DFT results

At the PBEsol level, LaZnPO (R-3m) (-4.5% uniaxial strain along [11-20]) (remark: without LO-TO splitting) shows a highest zone-center phonon frequency of 405 cm⁻¹. At the BEEF-vdW level, Y$_{2}$ScInN$_{4}$ (P4/mmm) (-1.5% (001) biaxial strain) (remark: without LO-TO splitting) shows a highest zone-center phonon frequency of 475 cm⁻¹. According to PBEsol, Cu$_{2}$HgGeSe$_{2}$Te$_{2}$ (Fmm2) (remark: without LO-TO splitting) has a highest zone-center phonon frequency of 238 cm⁻¹. At the PBEsol level, Sc$_{2}$TiRu$_{3}$Si$_{3}$ (Amm2) (remark: without LO-TO splitting) shows a highest zone-center phonon frequency of 432 cm⁻¹. At the HSE06 level, RbFeF$_{6}$ (R-3m) (with the lattice vectors of RbRuF$_{6}$) (remark: without LO-TO splitting) shows a highest zone-center phonon frequency of 683 cm⁻¹. According to r2SCAN, ZnCd$_{2}$HgS$_{4}$ (P-42m) (remark: without LO-TO splitting) has a highest zone-center phonon frequency of 298 cm⁻¹. According to GFN1-xTB (tight binding), ordered In$_{0.4}$Al$_{0.6}$P (I-4m2) (under 3 GPa) (remark: without LO-TO splitting) has a highest zone-center phonon frequency of 407 cm⁻¹. At the PET-OMat-S (machine-learned potential) level, CoPt$_{2}$Sn (P4/mmm) (with the lattice vectors of RhPt$_{2}$Sn) (remark: without LO-TO splitting) shows a highest zone-center phonon frequency of 170 cm⁻¹. According to PBEsol, SrAl$_{2}$O$_{4}$ (strontium aluminate) (Pnma) (remark: without LO-TO splitting) has a highest zone-center phonon frequency of 749 cm⁻¹. At the PBEsol level, Rb$_{2}$MoOBr$_{5}$ (I4mm) (with the lattice vectors of Cs$_{2}$MoOBr$_{5}$) (remark: without LO-TO splitting) shows a highest zone-center phonon frequency of 961 cm⁻¹. According to PET-OMAD-S (machine-learned potential), Y2S2Se (Immm) (+4.5% shear strain between [010] and [100]) (remark: without LO-TO splitting) has a highest zone-center phonon frequency of 302 cm⁻¹. At the r2SCAN+D3(BJ) level, GaSeCl (P2$_{1}$/m) (with the lattice vectors of GaSCl) (remark: without LO-TO splitting) shows a highest zone-center phonon frequency of 433 cm⁻¹. At the PET-OMat-S (machine-learned potential) level, BeCd$_{3}$Se$_{2}$Te$_{2}$ (Cmm2) (remark: without LO-TO splitting) shows a highest zone-center phonon frequency of 404 cm⁻¹. According to r2SCAN, Ag$_{2}$LuGaSe$_{2}$Te$_{2}$ (C2) (remark: without LO-TO splitting) has a highest zone-center phonon frequency of 217 cm⁻¹. According to PET-OMAD-S (machine-learned potential), Y$_{3}$Rh$_{2}$Ag (P4/mmm) (-1.5% (001) biaxial strain) (remark: without LO-TO splitting) has a highest zone-center phonon frequency of 184 cm⁻¹. At the PET-OMAD-S+D3(BJ) (machine-learned potential) level, ordered Ga$_{0.5}$Al$_{0.5}$Te (P-6m2) (remark: without LO-TO splitting) shows a highest zone-center phonon frequency of 438 cm⁻¹. According to r2SCAN, Cu3AsTe4 (P-43m) (at 0.5 GPa) (remark: without LO-TO splitting) has a highest zone-center phonon frequency of 191 cm⁻¹. According to r2SCAN+D3(BJ), Al$_{4}$O$_{4}$I$_{3}$Br (Cm) (with the lattice vectors of Sc$_{4}$O$_{4}$I$_{3}$Br) (remark: without LO-TO splitting) has a highest zone-center phonon frequency of 740 cm⁻¹. According to PET-MAD-S 1.6 (machine-learned potential), K$_{2}$CuCl (Cmcm) (with the lattice vectors of K$_{2}$CuBr) (remark: without LO-TO splitting) has a highest zone-center phonon frequency of 223 cm⁻¹. At the HSE06 level, Ca4N2ClI (P-6m2) (at 2 GPa) (remark: without LO-TO splitting) shows a highest zone-center phonon frequency of 511 cm⁻¹. According to PET-OMAD-S+D3(BJ) (machine-learned potential), CdZn$_{3}$W$_{4}$O$_{16}$ (P2) (remark: without LO-TO splitting) has a highest zone-center phonon frequency of 885 cm⁻¹. According to PBEsol, NH$_{4}$At (Imm2) (+2% (001) biaxial strain, out-of-plane dimension fixed) (remark: without LO-TO splitting) has a highest zone-center phonon frequency of 3271 cm⁻¹. At the r2SCAN level, PtNi$_{5}$ (P4/mmm) (with the lattice vectors of CoNi$_{5}$) (remark: without LO-TO splitting) shows a highest zone-center phonon frequency of 333 cm⁻¹. According to PBEsol, Ru$_{4}$NiPd$_{3}$P$_{4}$ (P-43m) (remark: without LO-TO splitting) has a highest zone-center phonon frequency of 425 cm⁻¹. At the SevenNet-0+D3(BJ) (machine-learned potential) level, YHfSbO$_{6}$ (P312) (remark: without LO-TO splitting) shows a highest zone-center phonon frequency of 648 cm⁻¹. According to PBEsol, Cu3AsSe4 (P-43m) (remark: without LO-TO splitting) has a highest zone-center phonon frequency of 219 cm⁻¹. At the PBEsol level, Ga$_{7}$N$_{2}$P$_{2}$As$_{3}$ (R3m) (+1.5% (0001) biaxial strain) (remark: without LO-TO splitting) shows a highest zone-center phonon frequency of 574 cm⁻¹. According to r2SCAN, NbAs (I41md) (+1.2% biaxial strain in the (100) plane) (remark: without LO-TO splitting) has a highest zone-center phonon frequency of 264 cm⁻¹. When unstrained NbAs (non-centrosymmetric body-centred tetragonal (NbAs type), I41md) is measured, the highest zone-centre phonon is 268.2 cm⁻¹ (single crystal, 300 K, polarized micro-Raman). At the r2SCAN+D3(BJ) level, C$_{5}$As$_{4}$ (R3c) (remark: without LO-TO splitting) shows a highest zone-center phonon frequency of 1395 cm⁻¹. At the PET-OMat-S (machine-learned potential) level, ordered Cd$_{0.75}$Hg$_{0.25}$Te (R3m) (remark: without LO-TO splitting) shows a highest zone-center phonon frequency of 145 cm⁻¹. According to r2SCAN, Ti$_{6}$SeO$_{5}$ (P-62m) (+2% (10-10) biaxial strain, out-of-plane dimension fixed) (remark: without LO-TO splitting) has a highest zone-center phonon frequency of 443 cm⁻¹. At the PBEsol level, AgCd$_{2}$InO$_{4}$ (I-42m) (remark: without LO-TO splitting) shows a highest zone-center phonon frequency of 548 cm⁻¹.